KSc3O5 in Pnma, no. 62 by r²SCAN+rVV10 => theoretical least direct gap 4.08 eV
Ba2PbMoO6 in Cmc21, no. 36 by HSE06 => theoretical least direct gap 2.95 eV
TlBa2TaO6 in R-3, no. 148 by HSE06 => theoretical least direct gap 4.05 eV, theoretical band gap with spin-orbit coupling 3.75 eV
Sr5V3O13 in P-6, no. 174 by HSE06 => theoretical least direct gap 3.78 eV, theoretical band gap with spin-orbit coupling 3.74 eV
KNd2CuS4 in Cmcm, no. 63 by HSE06 (remark: 4f levels left out) => theoretical least direct gap 1.90 eV
Na2Sb2HTe2O12F in Imm2 by HSEsol => theoretical least direct gap 3.39 eV, theoretical band gap with spin-orbit coupling 3.16 eV, density 4.89 g/cm³, energy above competing phases 14 meV/atom
ZnGaIO6 in P321, no. 150 by HSE06 => theoretical least direct gap 3.04 eV, theoretical band gap with spin-orbit coupling 3.04 eV
BaAg2SiS4 in I-42m, no. 121 by HSE06 => theoretical least direct gap 2.63 eV, theoretical band gap with spin-orbit coupling 2.05 eV, density 4.55 g/cm³, energy above competing phases -34 meV/atom [expt.: smallest direct gap 2.7 eV (powder, diffuse reflectance), band gap 2.32 eV (powder, diffuse reflectance)]
LiCd2AlTe4 in Pmn21 by HSE06+D3 => theoretical least direct gap 2.63 eV, theoretical band gap with spin-orbit coupling 2.35 eV, density 5.21 g/cm³, energy above competing phases 3 meV/atom
KCu2AsS4 in P3121, no. 152 by HSE06 => theoretical least direct gap 2.12 eV, theoretical band gap with spin-orbit coupling 2.07 eV, density 3.58 g/cm³, energy above competing phases 16 meV/atom
K2BiTeS in P-1 by HSE06 => theoretical least direct gap 1.94 eV
Ag2SiS3 in P21/c, no. 14 by HSE06 => theoretical least direct gap 2.69 eV, theoretical band gap with spin-orbit coupling 2.52 eV, density 4.25 g/cm³, energy above competing phases -1 meV/atom [expt.: density 4.3988 g/cm³ (monoclinic, calculated from X-ray cell)]
Hf2N2Se in P-3m1, no. 164 by r2SCAN => theoretical least direct gap 2.20 eV
K2Zn21Se22 in P-4m2, no. 115 by HSE06 => theoretical least direct gap 2.27 eV
Al3O4(OH) in P-1, no. 2 by HSE06 => theoretical least direct gap 7.47 eV
ordered Mg0.5Hg0.5O in R-3m, no. 166 by HSE06 => theoretical least direct gap 3.68 eV, theoretical band gap with spin-orbit coupling 3.10 eV